Computed values

galena (lead monosulfide), +2.25% (001) biaxial strain
functional: MACE-MPA-0 (machine-learned potential)
volume per atom: 28.3 Å³/atom
expt.: unstrained PbS (Fm-3m): volume = 25.91 Å³/atom (150 K, diffraction)

rhombohedral Au2In3Sn [R-3m, no. 166], R-3m ordering, 50% unlike pairs
functional: PET-OMAD-S (machine-learned potential)
heat of formation: -0.22 eV atom⁻¹

Mn3Ni2AgP3 [Amm2], +1.6% biaxial strain in the (001) plane
functional: GGA-PBEsol
a-axis lattice constant: 3.481 Å
b lattice parameter: 10.17 Å
lattice parameter c: 6.180 Å
density: 7.333 g/cm^3
mean NN distance: 2.262 Å
shortest Ag–neighbor distance in the first coordination shell: 2.399 Å

rhombohedral scandium chromite [R3c, no. 161], FM
functional: GGA-PBE
a-axis lattice constant: 5.198 Å
lattice parameter c: 13.84 Å
density: 4.460 g/cm^3
mean NN distance: 2.007 Å

AgCrSSe [R3m], +1% uniaxial strain along [0001]
functional: GGA-PBEsol
magnetic moment per atom: 0.75 μB per atom

ZnSiS3 [R3c], +2% uniaxial strain along [0001], other dimensions held
functional: PET-OMat-S (machine-learned potential)
strain energy: 2.619 meV per atom
uniaxial stress (tension positive): 2.286 GPa

orthorhombic ordered Ta0.25Nb0.75W [Cmmm, no. 65]
functional: PET-MAD-S 1.6 (machine-learned potential)
remark: without LO-TO splitting
highest-frequency Γ mode without LO–TO splitting: 192 cm-1

Ca2SbVO6 [I4/m]
functional: GGA-PBE
magnetic moment per atom: 0.20 μB per atom

tetragonal Nb3P [I-42m, no. 121], at 20 GPa
functional: GGA-PBEsol
remark: doubtful: the average over energy may be far from the value at the Fermi level itself, and can even change the other way
DOS within ~0.4 eV of E_F: 0.791 states/eV per atom

monoclinic TiMnSi2 [P21, no. 4], -1% uniaxial strain parallel to [001]
functional: GGA-PBEsol
largest Mn–ligand distance in the first coordination shell: 2.261 Å
mean ε_trans: 0.308 %

tetragonal MgGa2GeN4 [I-4, no. 82], +1.5% (001) biaxial strain, out-of-plane dimension fixed
functional: GGA-PBE
strain energy: 5.365 meV per atom
average in-plane stress (σ_xx + σ_yy)/2 (tensile > 0): 4.672 GPa

tetragonal ordered Ba0.5Ca0.5HfO3 [P4/mmm, no. 123], at 6 GPa
functional: GGA-PBE
a-axis lattice constant: 5.817 Å
lattice parameter c: 4.108 Å
density: 7.529 g/cm^3
mean NN distance: 2.223 Å
shortest O–neighbor distance in the first coordination shell: 2.054 Å
largest O–ligand distance in the first coordination shell: 2.057 Å